compound & symmetry & case & theory & remark & result & expt. \\
\hline
PtAl & P4/mmm & - & LDA & - & density of electronic states g(E) within roughly 0.4 eV on either side of the Fermi level 0.332 states/eV per atom & - \\
MoTe$_{2}$ & - & two-dimensional structure, uniaxially strained in-plane by +4.5%, normal to a shortest lattice vector, remaining dimensions unchanged & PBEsol & - & electron affinity (EA) 4.0 eV & - \\
Hf$_{4}$NiAs & P4/mcc & - & PBE & - & magnetization M 0.0 Bohr magnetons per atom & - \\
Pd$_{4}$GeSn & P-6m2 & - & MACE-MPA-0 (machine-learned potential) & - & min. optical phonon freq. at Γ (imag. as negative) -47.52 cm^-1 & - \\
FeOCl-type ZrNI & - & - & PBE+D3(BJ) & without LO-TO splitting & maximum zone-center phonon frequency (no LO-TO splitting) 628 cm^-1 & - \\
Si$_{2}$GeO$_{6}$ & C222 & -2% (100) biaxial strain & SevenNet-0 (machine-learned potential) & - & strain-induced change in total energy 6.208 meV atom⁻¹; average in-plane stress (tensile positive) -3.325 GPa & - \\
Mo$_{2}$IrCo & P3m1 & -0.5% (0001) biaxial strain & PBEsol & - & density of electronic states g(E) within roughly 0.2 eV on either side of the Fermi level 0.946 states/eV per atom; Fermi velocity averaged over the Fermi surface 3.586 10⁵ m/s; spin polarization around the Fermi energy -19.83 %; maximum local spin moment 0.711 μ_B; strain-induced change in total energy 1.342 meV atom⁻¹; average in-plane stress (tensile positive) -2.962 GPa & - \\
GaScAl$_{2}$O$_{6}$ & Imm2 & - & r²SCAN & - & lattice constant a 5.175 Å; unit-cell edge length b 7.416 Å; lattice parameter c 4.861 Å; density 4.712 g/cm3; average distance from each atom to its closest neighbor 1.879 Å & - \\
NbWSn$_{2}$S$_{8}$ & Cm & +1% [100] uniaxial strain & optB88-vdW & - & density of electronic states g(E) within roughly 0.4 eV on either side of the Fermi level 0.375 states/eV per atom & - \\
tetragonal HfO$_{2}$ & - & - & PBE & - & shear modulus (VRH average) 58.36 GPa; aggregate Young's modulus Y (VRH) 158.3 GPa; elastic stiffness constant C$_{11}$ 365.7 GPa; elastic stiffness constant C$_{12}$ 229.2 GPa; elastic stiffness constant C$_{13}$ 59.89 GPa & HfO2 (P21/c): shear modulus = 109.2 GPa (powder, sonic resonance at room temperature); HfO2 (phase not stated): Young's modulus = 220 GPa \\
SmS & Fm-3m & uniaxial [110] strain of +2%, laterally clamped & PBEsol & - & magnetization M 2.9 Bohr magnetons per atom & - \\
Hf2SnSiO8 & I-4m2 & - & SevenNet-l3i5 (machine-learned potential) & - & ΔE$_{f}$ -2.7 eV/atom & - \\
zinc-blende AlN & - & +1% [001] uniaxial strain & GW (G0W0@PBE) & - & calculated minimum direct band gap 5.362 eV & AlN (F-43m): smallest direct gap = 5.93 eV (film, spectroscopic ellipsometry) \\
Na$_{2}$CdSnSe$_{4}$ & C2/m & (010) biaxial strain, ε$_{∥}$ = -2.25%, ε$_{⊥}$ = 0 & LDA & - & strain-induced change in total energy 7.531 meV atom⁻¹; average in-plane stress (tensile positive) -2.476 GPa & - \\
Cs$_{2}$AgAlF$_{6}$ & Fm-3m & - & PBEsol & - & volume per atom 16 A^3/atom & - \\
Sc$_{2}$Ga$_{2}$Al$_{3}$N$_{7}$ & Cm & - & PBEsol & - & average distance from the Ga site to its 6 nearest neighbors 2.132 Å & - \\
Ti$_{3}$Hf$_{2}$C$_{2}$N$_{3}$ & R3m & - & PET-OMat-S (machine-learned potential) & - & min. optical phonon freq. at Γ (imag. as negative) 103.2 cm^-1 & - \\
Cs$_{2}$PbO$_{3}$ & Cmc2$_{1}$ & at p = 1 GPa & PBEsol & - & min. optical phonon freq. at Γ (imag. as negative) 43.67 cm^-1; average ε$_{∞}$ 4.113; zero-frequency electronic refractive index (directional average) 2.028 & - \\
MgSnAs$_{2}$ & R3m & - & r²SCAN & - & volume per atom 28 A^3/atom & - \\
AuNi$_{2}$Sn & Ama2 & at the lattice parameters of AuCu$_{2}$Sn & PBEsol & - & calculated band gap 0.0 eV & - \\
MoTi$_{3}$Nb$_{2}$N$_{6}$ & P4/mmm & - & TPSS & doubtful: it includes the strain energy of another functional's geometry & ΔE$_{f}$ -1.3 eV/atom & - \\
HfTaC$_{2}$ & P4/mmm & - & r²SCAN & without LO-TO splitting & maximum zone-center phonon frequency (no LO-TO splitting) 635 cm^-1 & - \\
TiNiAl & Amm2 & +3% [010] uniaxial strain & PBE & - & density of electronic states g(E) within roughly 0.4 eV on either side of the Fermi level 0.910 states/eV per atom; spin polarization around the Fermi energy 11.05 %; maximum local spin moment 0.774 μ_B & - \\
TiNbO$_{4}$ & P-4m2 & at p = 6 GPa & PBEsol & - & magnetization M 0.2 Bohr magnetons per atom & - \\